Task: estimate the PBEsol result for Al<sub>2</sub>GaInN<sub>4</sub> (#111).
Answer: average volume per atom 11.9 Å³ per atom

Task: estimate the PBE result for HfN<sub>4</sub>Si<sub>2</sub> (#9).
Answer: average volume per atom 10.9 Å³ per atom

Q: What does MACE-MPA-0 (machine-learned potential) give for Ag<sub>2</sub>Cl<sub>6</sub>LiSc (#225)?
A: The average volume per atom is 23.5 Å³ per atom.

Q: What does CHGNet 0.3.0 (machine-learned potential) give for hexagonal Rb<sub>3</sub>Sb (#194) (under biaxial strain of +1.2% in the (0001) plane)?
A: The average volume per atom is 50.8 Å³ per atom.

Task: estimate the PBEsol result for Cr<sub>3</sub>O<sub>6</sub>Ti (#146).
Answer: average volume per atom 9.5 Å³ per atom

Task: estimate the PBEsol result for F<sub>2</sub>PRb<sub>5</sub> (#123).
Answer: average volume per atom 37.6 Å³ per atom

Q: What does PBE give for AgCuO<sub>4</sub> (#38)?
A: The average volume per atom is 10.9 Å³ per atom.

Q: What does PBEsol give for Co<sub>3</sub>Li<sub>2</sub>O<sub>8</sub>Ta (#166) (-1% strain applied along the [0001] axis)?
A: The average volume per atom is 9.5 Å³ per atom.

Task: estimate the PBEsol result for AgCu3O2 (Cmce) (+2% uniaxial strain along [100]).
Answer: average volume per atom 13.9 Å³ per atom

Task: estimate the BLYP result for PtRhW<sub>6</sub> (#123).
Answer: average volume per atom 16.3 Å³ per atom

Q: What does r2SCAN+D4 give for 4H-SZn?
A: The average volume per atom is 19.4 Å³ per atom.
In the lab, SZn (P63mc) shows a volume of 19.81 Å³/atom (4-layer polytype, diffraction).

Task: estimate the PBEsol result for Ge<sub>2</sub>Th (#141).
Answer: average volume per atom 22.2 Å³ per atom